At the HSE06@PBE level, ordered Ga₀.₅Al₀.₅N [P3m1, trigonal] ((0001)-plane biaxial strain: +2%) shows a computed E_g (direct) of 3.924 eV.
At the PET-OMAD-S (machine-learned potential) level, ordered AuAl₀.₇₅Ga₁.₂₅ [P4̄3m, cubic] shows a S-wave velocity of the polycrystalline material of 1.377 km/s and an elastic-constant Debye temperature T_D of 176.2 K.
At the PET-OMat-S (machine-learned potential) level, W2VN3 [P-6m2] shows an elastic stiffness constant C44 of 131.4 GPa, a VRH Poisson's ratio of 0.281, a longitudinal sound speed in the polycrystalline material of 6.625 km/s, a S-wave velocity of the polycrystalline material of 3.657 km/s and an elastic-constant Debye temperature T_D of 566.1 K.
At the PBEsol level, ZnInAlO4 [R3m] shows a volume per atom of 11.2 Å³/atom.
At the WC level, CuTiS₂ [P3̄m1, trigonal] shows a volume per atom of 14.8 Å³/atom.
At the MACE-MPA-0 (machine-learned potential) level, ordered Sn₀.₅Ge₀.₅ [F4̄3m, cubic] ((001)-plane biaxial strain: -1.6%) shows a volume per atom of 28.1 Å³/atom.
At the EAM (force field) level, TiCuAl [P3m1, trigonal] (remark: without LO-TO splitting) shows an ω_max(Γ) of 261 cm^-1.
At the PBEsol level, Zr₃Si [Pm3̄m, cubic] (using the Zr₃Al cell parameters) shows a mean nearest-neighbour (NN) spacing of 3.061 Å and an average nearest-neighbor distance at the 12-coordinate Si site of 3.061 Å.
At the RPBE level, CsAu2 [P6/mmm] shows a density of states N(E) averaged over approximately E_F ± 0.2 eV of 0.202 states/eV per atom.
According to PBEsol, SrAlSiH [P3m1, trigonal] has an a of 4.204 Å, a lattice parameter c of 4.788 Å, a theoretical density of 3.256 g/cm3, a mean nearest-neighbour (NN) spacing of 2.114 Å, a smallest first-neighbour distance of aluminum of 1.762 Å and a longest Al–neighbour distance in the first coordination sphere of 1.762 Å. In the lab, SrAlSiH (P3m1) shows a = 4.214, c = 4.952 Å (powder).
At the PBEsol level, LaCo₂B₂ [I4/mmm, tetragonal] (ε_[001] = +2%, uniaxial) shows a resistivity ρ at 300 K of 21.5 uOhm cm. Measurements on unstrained LaCo2B2 (I4/mmm) find a resistivity of 70 μΩ cm (polycrystal, 300 K, DC four-probe).
At the LDA level, ordered HgTe₀.₅S₀.₅ [P4̄m2, tetragonal] shows a mixing energy relative to HgTe and HgS in the F4̄3m structure of 30.93 meV atom⁻¹.
According to GW (G0W0@LDA), rocksalt barium selenide has a computed bandgap energy of 2.85 eV. In experiments on BaSe (Fm-3m), the band gap is 3.7 eV.
At the PBEsol level, hexagonal tantalum diboride shows a bulk modulus K of 320 GPa. When it is measured, the bulk modulus is 336.3 GPa (AlB2-type hexagonal, powder, equation of state from high-pressure X-ray diffraction).
At the PBEsol level, YZr3B8 [P6/mmm] shows an elastic stiffness constant C33 of 419.4 GPa, an elastic stiffness constant C44 of 244.9 GPa, a maximum phonon frequency at Γ (simulation cell) of 786.0 cm^-1, a mixing energy relative to YB₂ and ZrB₂ in the P6/mmm structure of 7.488 meV atom⁻¹, a VRH Poisson's ratio of 0.131 and a longitudinal sound speed in the polycrystalline material of 9.445 km/s.
At the r2SCAN+D3(BJ) level, magnesia (MgO) [Fm3̄m, cubic] shows a volume per atom of 9.1 Å³/atom. In the lab, MgO (Fm-3m) shows a volume of 9.35 Å³/atom (300 K, diffraction).
At the PBEsol level, cubic Laves phase ZrMo₂ ((001)-plane biaxial strain: -2.4%) shows a volume per atom of 17.5 Å³/atom. In experiments on unstrained ZrMo2 (Fd-3m), the volume is 18.36 Å³/atom (diffraction).
According to PBEsol, TiMoN [P3m1] (on the lattice of TiMoC) has a computed bandgap energy of 0.00 eV.
At the PBEsol level, marcasite-type RuAs2 [Pnnm] shows a volume per atom of 16.6 Å³/atom. Experimentally, it has a volume of 16.61 Å³/atom (diffraction).
At the PBE level, L12 LuAl₃ [Pm3̄m, cubic] shows a density of states N(E) averaged over approximately E_F ± 0.2 eV of 0.324 states/eV per atom and a mean Fermi velocity ⟨v_F⟩ of 7.403 10⁵ m/s.
According to revTPSS, blue gold (AuIn₂) has a volume per atom of 23.3 Å³/atom. In the lab, it shows a volume of 22.91 Å³/atom (diffraction).
At the LDA level, TiSiC₂ [P4̄m2, tetragonal] ((110)-plane biaxial strain: -2%) shows a volume per atom of 11.2 Å³/atom.
According to PET-OMAD-S (machine-learned potential), SrSn [Cmcm, orthorhombic] has a bulk modulus K of 33 GPa.
At the PBE level, NbIrCo₂ [P4/mmm, tetragonal] (remark: without LO-TO splitting) shows an ω_max(Γ) of 230 cm^-1.